orthorhombic Hg2ZnO3 (space group Cmc21) / GGA-PBEsol (remark: without LO-TO splitting) / ω_max(Γ): 510 1/cm
beta-InSe (space group P63/mmc), at 1 GPa / DFT-LDA (remark: without LO-TO splitting) / ω_max(Γ): 239 1/cm [expt.: InSe (P63/mmc) at ambient pressure: highest zone-centre phonon = 227 cm⁻¹ (micro-Raman at room temperature)]
LaSb2O4Cl (space group P4/mmm) / MACE-MPA-0 (machine-learned potential) (remark: without LO-TO splitting) / ω_max(Γ): 513 1/cm
Sr2PdCd (space group P4/mmm) / vdW-DF2 (remark: without LO-TO splitting) / ω_max(Γ): 130 1/cm